Computed values

[r2SCAN] Ce3As2N2 (C2/m): net magnetic moment μ = 0.00 Bohr magnetons per atom
[r2SCAN] half-Heusler TiCoSb: net magnetic moment μ = 0.00 Bohr magnetons per atom
[r2SCAN] BaBe2N2 (I4/mcm): net magnetic moment μ = 0.00 Bohr magnetons per atom
[r2SCAN] ThGeTe (I4/mmm): net magnetic moment μ = 0.00 Bohr magnetons per atom
[r2SCAN] CaRuO4 (Pbcn): net magnetic moment μ = 0.00 Bohr magnetons per atom
[r2SCAN] Fe6AlGe (P4/mmm): net magnetic moment μ = 1.84 Bohr magnetons per atom
[r2SCAN+rVV10] SiAsS (P-1): net magnetic moment μ = 0.00 Bohr magnetons per atom
[r2SCAN] Ca2Zn3Pb6 (Cmcm): net magnetic moment μ = 0.00 Bohr magnetons per atom
[r2SCAN] umangite (Cu3Se2) (remark: the magnetic order is undecided): net magnetic moment μ = 0.11 Bohr magnetons per atom
[r2SCAN] Ba2Cu3O5 (Cmmm): net magnetic moment μ = 0.00 Bohr magnetons per atom
[r2SCAN] Heusler Co2FeGe (Fm-3m): net magnetic moment μ = 1.50 Bohr magnetons per atom; vs experiment: saturation moment per atom = 1.385 μB (full-Heusler)
[r2SCAN] TiTa2Fe8Al (P3m1): net magnetic moment μ = 1.33 Bohr magnetons per atom